orthorhombic Pb$_{4}$Ni$_{2}$W$_{2}$O$_{13}$ (Imm2, orthorhombic) by PBE+U => unit-cell edge length a 7.377 angstrom, unit-cell parameter b 7.540 angstrom, c-axis lattice parameter 10.46 angstrom
monoclinic IrPtGeSi (Pm, monoclinic), biaxial ε$_{∥}$ = -1%, (010) plane by DFT-PBE => unit-cell edge length a 5.513 angstrom, unit-cell parameter b 3.674 angstrom, c-axis lattice parameter 6.111 angstrom, theoretical density 13.09 g cm⁻³, average nearest-neighbor distance ⟨d$_{NN}$⟩ 2.451 angstrom, shortest Ge–neighbor distance in the first coordination shell 2.472 angstrom
tetragonal HfNb$_{2}$N$_{3}$ (I4/mmm, tetragonal), biaxial ε$_{∥}$ = +1.5%, (110) plane by DFT-r2SCAN => unit-cell edge length a 3.153 angstrom, c-axis lattice parameter 13.78 angstrom, theoretical density 9.850 g cm⁻³, average nearest-neighbor distance ⟨d$_{NN}$⟩ 2.202 angstrom, shortest N–neighbor distance in the first coordination shell 2.187 angstrom, maximum distance from N to its first-shell neighbors 2.481 angstrom
orthorhombic AgCu$_{5}$Sb$_{2}$ (Amm2, orthorhombic), biaxial ε$_{∥}$ = -1%, (001) plane by DFT-PBE => unit-cell edge length a 4.165 angstrom, unit-cell parameter b 5.661 angstrom, c-axis lattice parameter 11.00 angstrom, theoretical density 8.568 g cm⁻³, average nearest-neighbor distance ⟨d$_{NN}$⟩ 2.609 angstrom, shortest Sb–neighbor distance in the first coordination shell 2.708 angstrom
RuLaBa2O6 (P-1, No. 2), uniaxial [100] strain of -1% by DFT-PBEsol => unit-cell edge length a 5.902 angstrom, unit-cell parameter b 5.961 angstrom, c-axis lattice parameter 5.997 angstrom, theoretical density 6.642 g cm⁻³, average nearest-neighbor distance ⟨d$_{NN}$⟩ 2.145 angstrom, shortest Ru–neighbor distance in the first coordination shell 1.951 angstrom
trigonal ordered In$_{0.5}$Ga$_{1.5}$BN$_{3}$ (P3m1, trigonal) by DFT-PBEsol => unit-cell edge length a 3.043 angstrom, c-axis lattice parameter 15.19 angstrom, theoretical density 5.860 g cm⁻³, average nearest-neighbor distance ⟨d$_{NN}$⟩ 1.767 angstrom
Rb4NCl (C2/m) by DFT-PBEsol => unit-cell edge length a 14.99 angstrom, unit-cell parameter b 4.518 angstrom, c-axis lattice parameter 8.217 angstrom, theoretical density 2.373 g cm⁻³, average nearest-neighbor distance ⟨d$_{NN}$⟩ 2.887 angstrom, lattice parameter β (conventional cell) 100.0 deg
monoclinic InAlSe$_{3}$ (C2/m, monoclinic) by DFT-PBEsol => unit-cell edge length a 16.33 angstrom, unit-cell parameter b 3.931 angstrom, c-axis lattice parameter 7.654 angstrom, theoretical density 5.249 g cm⁻³, average nearest-neighbor distance ⟨d$_{NN}$⟩ 2.541 angstrom, lattice parameter β (conventional cell) 102.8 deg
monoclinic Au$_{4}$O$_{3}$S$_{3}$ (C2, monoclinic), biaxial ε$_{∥}$ = +2%, (001) plane by DFT (LDA) => unit-cell edge length a 11.05 angstrom, unit-cell parameter b 4.586 angstrom, c-axis lattice parameter 8.395 angstrom, theoretical density 9.315 g cm⁻³, average nearest-neighbor distance ⟨d$_{NN}$⟩ 2.107 angstrom, shortest Au–neighbor distance in the first coordination shell 2.005 angstrom
Mg4SSeTe2 (Amm2) by DFT-PBEsol => unit-cell edge length a 8.650 angstrom, unit-cell parameter b 8.659 angstrom, c-axis lattice parameter 12.17 angstrom, theoretical density 3.377 g cm⁻³, average nearest-neighbor distance ⟨d$_{NN}$⟩ 2.579 angstrom
rhombohedral NiCO$_{3}$ (R$\bar{3}$c, rhombohedral) by DFT-PBEsol => unit-cell edge length a 4.575 angstrom, c-axis lattice parameter 14.48 angstrom, theoretical density 4.508 g cm⁻³, average nearest-neighbor distance ⟨d$_{NN}$⟩ 1.444 angstrom; vs expt.: a = 4.598, c = 14.723 Å (calcite type, 299 K, X-ray diffraction), density 4.389 g/cm³ (rhombohedral)
monoclinic HgZn$_{5}$Se$_{6}$ (Pm, monoclinic), biaxial ε$_{∥}$ = +1%, (001) plane by DFT-r2SCAN => unit-cell edge length a 7.118 angstrom, unit-cell parameter b 4.099 angstrom, c-axis lattice parameter 9.908 angstrom, theoretical density 5.752 g cm⁻³, average nearest-neighbor distance ⟨d$_{NN}$⟩ 2.471 angstrom, shortest Hg–neighbor distance in the first coordination shell 2.635 angstrom
rhombohedral ordered InTe$_{0.5}$S$_{0.5}$ (R$\bar{3}$m, rhombohedral) by DFT-PBE => unit-cell edge length a 4.237 angstrom, c-axis lattice parameter 20.78 angstrom, theoretical density 6.003 g cm⁻³, average nearest-neighbor distance ⟨d$_{NN}$⟩ 2.950 angstrom
monoclinic SrLuFe$_{4}$O$_{7}$ (Cc, monoclinic) by PBE+U => unit-cell edge length a 6.233 angstrom, unit-cell parameter b 10.95 angstrom, c-axis lattice parameter 10.44 angstrom, lattice parameter β (conventional cell) 90.40 deg
orthorhombic TiNiSi (Pnma), -2% biaxial strain in the (001) plane by DFT-PBEsol => unit-cell edge length a 5.969 angstrom, unit-cell parameter b 3.554 angstrom, c-axis lattice parameter 7.051 angstrom, theoretical density 5.979 g cm⁻³, average nearest-neighbor distance ⟨d$_{NN}$⟩ 2.354 angstrom, shortest Ni–neighbor distance in the first coordination shell 2.271 angstrom; vs expt.: TiNiSi (Pnma): a = 6.148, b = 3.67, c = 7.017 Å (diffraction, on the paper's own axes)
tetragonal TiNbN$_{2}$ (P4/mmm, tetragonal), +1.6% [001] uniaxial strain by DFT-PBEsol => unit-cell edge length a 3.037 angstrom, c-axis lattice parameter 4.359 angstrom, theoretical density 6.971 g cm⁻³, average nearest-neighbor distance ⟨d$_{NN}$⟩ 2.147 angstrom, shortest Ti–neighbor distance in the first coordination shell 2.147 angstrom, maximum distance from Ti to its first-shell neighbors 2.180 angstrom
tetragonal WNiAl$_{3}$ (I4mm, tetragonal), at 2.5 GPa by DFT-PBE => unit-cell edge length a 3.117 angstrom, c-axis lattice parameter 14.39 angstrom, theoretical density 7.682 g cm⁻³, average nearest-neighbor distance ⟨d$_{NN}$⟩ 2.587 angstrom, shortest Ni–neighbor distance in the first coordination shell 2.515 angstrom, maximum distance from Ni to its first-shell neighbors 3.117 angstrom
tetragonal CaFe$_{2}$S$_{4}$ (I4$_{1}$/amd, tetragonal), at 9 GPa by DFT-PBE => unit-cell edge length a 6.108 angstrom, c-axis lattice parameter 11.73 angstrom, theoretical density 4.250 g cm⁻³, average nearest-neighbor distance ⟨d$_{NN}$⟩ 2.324 angstrom, shortest S–neighbor distance in the first coordination shell 2.279 angstrom, maximum distance from S to its first-shell neighbors 2.286 angstrom
ZnSiO3 (Cm), +2% uniaxial strain along [001] by DFT-PBEsol => unit-cell edge length a 11.84 angstrom, unit-cell parameter b 2.807 angstrom, c-axis lattice parameter 6.320 angstrom, theoretical density 4.717 g cm⁻³, average nearest-neighbor distance ⟨d$_{NN}$⟩ 1.738 angstrom, shortest Si–neighbor distance in the first coordination shell 1.606 angstrom; vs expt.: unstrained ZnSiO3 (amorphous): density 3.86 g/cm³ (glass)
trigonal TiCoNiSi$_{6}$ (P3m1, trigonal), +1% [11$\bar{2}$0] uniaxial strain by DFT-PBE => unit-cell edge length a 3.686 angstrom, c-axis lattice parameter 10.84 angstrom, theoretical density 4.315 g cm⁻³, average nearest-neighbor distance ⟨d$_{NN}$⟩ 2.335 angstrom, shortest Ti–neighbor distance in the first coordination shell 2.611 angstrom, maximum distance from Ti to its first-shell neighbors 2.844 angstrom
orthorhombic ordered In$_{0.75}$Al$_{0.25}$Sb$_{0.75}$As$_{0.25}$ (Pmmm, orthorhombic), +0.8% [100] uniaxial strain by DFT-PBE => unit-cell edge length a 4.081 angstrom, unit-cell parameter b 5.887 angstrom, c-axis lattice parameter 8.824 angstrom, theoretical density 6.356 g cm⁻³, average nearest-neighbor distance ⟨d$_{NN}$⟩ 2.874 angstrom, shortest Al–neighbor distance in the first coordination shell 2.848 angstrom
trigonal NbMoN$_{2}$ (P$\bar{3}$m1, trigonal), biaxial ε$_{∥}$ = +1.5%, (0001) plane by DFT-PBEsol => unit-cell edge length a 2.973 angstrom, c-axis lattice parameter 10.79 angstrom, theoretical density 8.719 g cm⁻³, average nearest-neighbor distance ⟨d$_{NN}$⟩ 2.174 angstrom, shortest Mo–neighbor distance in the first coordination shell 2.158 angstrom, maximum distance from Mo to its first-shell neighbors 2.173 angstrom
trigonal ScGe$_{2}$SbTe$_{5}$ (P3m1, trigonal), biaxial ε$_{∥}$ = -2%, (0001) plane by rev-vdW-DF2 => unit-cell edge length a 4.130 angstrom, c-axis lattice parameter 17.31 angstrom, theoretical density 6.167 g cm⁻³, average nearest-neighbor distance ⟨d$_{NN}$⟩ 2.908 angstrom, shortest Sc–neighbor distance in the first coordination shell 2.871 angstrom, maximum distance from Sc to its first-shell neighbors 2.991 angstrom
monoclinic In$_{2}$GaAl$_{3}$N$_{6}$ (Cm, monoclinic), biaxial ε$_{∥}$ = -0.75%, (001) plane by DFT-PBEsol => unit-cell edge length a 11.94 angstrom, unit-cell parameter b 3.221 angstrom, c-axis lattice parameter 7.758 angstrom, theoretical density 5.345 g cm⁻³, average nearest-neighbor distance ⟨d$_{NN}$⟩ 1.938 angstrom, shortest N–neighbor distance in the first coordination shell 1.867 angstrom
ZnI$_{2}$, 2D form by DFT-r2SCAN => unit-cell edge length a 4.175 angstrom, average nearest-neighbor distance ⟨d$_{NN}$⟩ 2.631 angstrom, vertical height h between the lowest and highest atoms 3.204 angstrom
monoclinic CoNi$_{3}$Ge$_{2}$Si$_{2}$ (Pm, monoclinic), +1.5% [001] uniaxial strain by DFT-r2SCAN => unit-cell edge length a 5.288 angstrom, unit-cell parameter b 3.236 angstrom, c-axis lattice parameter 5.849 angstrom, theoretical density 7.242 g cm⁻³, average nearest-neighbor distance ⟨d$_{NN}$⟩ 2.295 angstrom, shortest Co–neighbor distance in the first coordination shell 2.242 angstrom
cubic ordered Al$_{0.25}$In$_{0.75}$As (P$\bar{4}$3m, cubic) by DFT-PBE => unit-cell edge length a 6.056 angstrom, theoretical density 5.018 g cm⁻³, average nearest-neighbor distance ⟨d$_{NN}$⟩ 2.567 angstrom, shortest Al–neighbor distance in the first coordination shell 2.510 angstrom, maximum distance from Al to its first-shell neighbors 2.510 angstrom
PbCdI4 (R-3m, no. 166) by PBE+D3(BJ) => unit-cell edge length a 4.367 angstrom, c-axis lattice parameter 41.89 angstrom, theoretical density 5.958 g cm⁻³, average nearest-neighbor distance ⟨d$_{NN}$⟩ 3.122 angstrom
orthorhombic W$_{2}$MoO$_{9}$ (Cmmm, orthorhombic), -1% [100] uniaxial strain by DFT-PBE => unit-cell edge length a 7.385 angstrom, unit-cell parameter b 12.92 angstrom, c-axis lattice parameter 3.831 angstrom, theoretical density 5.521 g cm⁻³, average nearest-neighbor distance ⟨d$_{NN}$⟩ 1.910 angstrom, shortest Mo–neighbor distance in the first coordination shell 1.910 angstrom
CsKH2F4 (I422), +0.8% biaxial strain in the (001) plane by DFT-PBEsol => unit-cell edge length a 5.973 angstrom, c-axis lattice parameter 7.281 angstrom, theoretical density 3.197 g cm⁻³, average nearest-neighbor distance ⟨d$_{NN}$⟩ 1.599 angstrom, shortest Cs–neighbor distance in the first coordination shell 2.949 angstrom, maximum distance from Cs to its first-shell neighbors 2.949 angstrom
monoclinic ordered Mg$_{0.5}$Zn$_{0.5}$SiN$_{2}$ (Pc, monoclinic) by DFT-PBE => unit-cell edge length a 5.053 angstrom, unit-cell parameter b 5.292 angstrom, c-axis lattice parameter 8.148 angstrom, theoretical density 3.917 g cm⁻³, average nearest-neighbor distance ⟨d$_{NN}$⟩ 1.832 angstrom, lattice parameter β (conventional cell) 128.2 deg
trigonal CrTiNbN$_{3}$ (P3m1, trigonal) by DFT-PBEsol => unit-cell edge length a 3.004 angstrom, c-axis lattice parameter 7.234 angstrom, theoretical density 6.897 g cm⁻³, average nearest-neighbor distance ⟨d$_{NN}$⟩ 2.088 angstrom